PET-OMAD-S (machine-learned potential) gives orthorhombic GeSi7 [Cmm2, no. 35] (pressure: 1.5 GPa) (remark: without LO-TO splitting) a highest-frequency Γ mode without LO–TO splitting of 518 cm⁻¹.
PET-OMat-S (machine-learned potential) predicts that trigonal intermetallic Ag2PdSn [P3m1, no. 156] (remark: without LO-TO splitting) has a highest-frequency Γ mode without LO–TO splitting of 185 cm⁻¹.
In the lab, unstrained Al2O3 (corundum, R-3c) shows a highest zone-centre phonon of 751 cm⁻¹ (ceramic, Raman backscattering). rigid-ion Morse (force field) gives θ-alumina (+2.25% [001]/[010] shear strain) (remark: without LO-TO splitting) a highest-frequency Γ mode without LO–TO splitting of 933 cm⁻¹.
As measured, AlAs (F-43m) has a highest zone-centre phonon of 363 cm⁻¹ (zinc blende, Raman). PBE+D3 predicts that zinc-blende AlAs [F-43m] (remark: without LO-TO splitting) has a highest-frequency Γ mode without LO–TO splitting of 353 cm⁻¹.